Calculated properties

r2SCAN predicts that Ti3Nb3HgIn (Pmm2, No. 25) has a volume of 18.3 Å³/atom.
HSE06 gives ordered GeSe0.5S0.5 (Pmc2_1, No. 26) a volume of 23.0 Å³/atom.
r2SCAN+U gives RbK2CoF6 (R-3m, No. 166) a volume of 18.7 Å³/atom.
r2SCAN gives MoO3 (R3c, No. 161) a volume of 13.5 Å³/atom. In the lab, MoO3 (Pnma) shows a volume of 12.69 Å³/atom (diffraction).